First-principles data

| Formula | Space group | System | Method | Result | measured |
|---|---|---|---|---|---|
| SiHF3 | Cmm2 | - | optB86b-vdW | average volume per atom 15.4 Å3/atom | - |
| Cr₂LiF₆ | C2/c | - | DFT (r2SCAN) | maximum magnetic moment on an individual atom 3.14 Bohr magnetons; saturation magnetic polarisation Js 0.82 T; FM stabilisation energy against the most favourable competing order 4.7 meV per magnetic atom | - |
| Fe₃Rb₄Cl₁₂ | R3̄m | - | r2SCAN+U+rVV10 fit to orders | Curie-Weiss temperature from energy mapping -27 K | - |
| α-Fe₂O₃ | - | transition: Néel | r2SCAN disordered spins, mean field | mean-field Néel temperature T_N from disordered spin configurations 1343 K | - |
| WMo | Fd-3m | - | DFT (r2SCAN) | bulk modulus K 297 GPa | - |
| Cu₂TiSc₃Si₃ | Amm2 | - | DFT (r2SCAN) | density ρ 4.45 g/cc; E_compound − E_competing phases 50 meV per atom; cohesive energy 4.95 eV atom⁻¹; DOS at the Fermi level 0.22 per eV per atom | - |
| GaO₂H | R3m | - | hybrid DFT (HSE06) | calculated direct gap Eg^dir 5.80 eV | GaO2H (α, Pnma): optical gap 5.27 eV (direct allowed transition, sol-gel dip-coated film on quartz, UV-VIS absorption) |
| GaNa₃H₆ | Cc | - | DFT (r2SCAN) | E_f -0.19 eV atom⁻¹ | - |
| Ti₅As₆ | C2/m | - | a learned potential, on a structure that the potential relaxed and DFT didn't | volume after relaxation with a machine-learning interatomic potential instead of DFT 17.98 Å3/atom; MLIP formation energy (MLIP-relaxed structure, no DFT relaxation) -0.828 eV atom⁻¹; ΔE_MLIP vs. competing phases (MLIP-relaxed, not DFT-relaxed) 74 meV per atom | - |
| B19 AuCd | Pmma | (001) surface | DFT (r2SCAN) | E_vac − EF 4.45 eV | - |
| Pt₃Y₂Ge | P6₃/mmc | - | DFT (r2SCAN) | calculated E_gap 0.00 eV | - |
| α-Li₃BN₂ | - | - | r2SCAN, on the structure from r2SCAN, of the electrons alone | refractive index n (r2SCAN) 1.909; Δn (r2SCAN) 0.060 | - |
| Fe6CN | P312 | - | DFT (r2SCAN) | maximum magnetic moment on an individual atom 2.35 Bohr magnetons; saturation magnetic polarisation Js 2.05 T; unsigned degree of spin polarisation at EF 27 %; FM stabilisation energy against the most favourable competing order 14 meV per magnetic atom | - |
| KSnBr5 | R32 | - | hybrid DFT (HSE06) | calculated E_gap 2.97 eV | - |
| AlCrO₄H₂ | Pm | - | r2SCAN+U | average volume per atom 7.4 Å3/atom | - |
| Ru₄NdCsAs₄ | P4/mmm | - | DFT (PBEsol) | density ρ 7.82 g/cc; DOS at the Fermi level 0.45 per eV per atom | - |
| Cs₂PoO₃ | P6₃ | - | DFT (r2SCAN) | density ρ 5.34 g/cc; E_compound − E_competing phases 19 meV per atom; cohesive energy 3.41 eV atom⁻¹ | - |
| Nb₂TaIn₂S₆ | R32 | - | r2SCAN+rVV10 | E_f -1.10 eV atom⁻¹ | - |
| CrWBr6 | P-31m | - | r2SCAN+rVV10 | E_f -0.74 eV atom⁻¹ | - |
| Cr₂NaCl₆ | P1 | - | r2SCAN+U | density ρ 2.79 g/cc; E_compound − E_competing phases 88 meV per atom | - |
| Al₆Cu₃Co | P3m1 | - | DFT (r2SCAN) | density ρ 4.82 g/cc; E_compound − E_competing phases -18 meV per atom; cohesive energy 4.11 eV atom⁻¹; DOS at the Fermi level 0.17 per eV per atom | - |
| YMn4Cu4Al4 | I4/mmm | - | DFT (r2SCAN) | magnetic moment per atom 0.00 μB per atom | - |
| B₅PSe₂S₂ | P3m1 | - | r2SCAN+rVV10 | magnetic moment per atom 0.00 μB per atom | - |
| MnCoSi | P4/nmm | - | DFT (r2SCAN) | maximum magnetic moment on an individual atom 3.61 Bohr magnetons; saturation magnetic polarisation Js 0.00 T; unsigned degree of spin polarisation at EF 0.0 %; FM stabilisation energy against the most favourable competing order -75.9 meV per magnetic atom | MnCoSi (Pnma): ordered moment 2.2 μB (for Mn, roughly, in the non-collinear state) |
| sudburyite (PdSb) | - | (101̄1) slab | DFT (r2SCAN) | surface formation energy 0.76 J/m² | - |
| TaNaRb₂S₄ | C2 | - | r2SCAN+rVV10 | average volume per atom 31.1 Å3/atom | - |
| AlLi₅S₄ | Pmmn | - | DFT (r2SCAN) | E_f -1.50 eV atom⁻¹ | - |
| NaAuSb | Pmmn | - | DFT (r2SCAN) | E_f -0.39 eV atom⁻¹ | - |
| Rb2FeCl6 | Fm-3m | - | r2SCAN+U | magnetic moment per atom 0.44 μB per atom | - |
| Ni₃Th₃Sb₄ | I4̄3d | - | r2SCAN+rVV10 | bulk modulus K 116 GPa | - |
| vacancy-ordered double perovskite PdRb₂Cl₆ | - | - | DFT (PBE) | calculated direct gap Eg^dir 1.32 eV | - |
| SnZn₂Sr₂N₄ | R3̄m | - | r2SCAN+rVV10 | E_f -0.49 eV atom⁻¹ | - |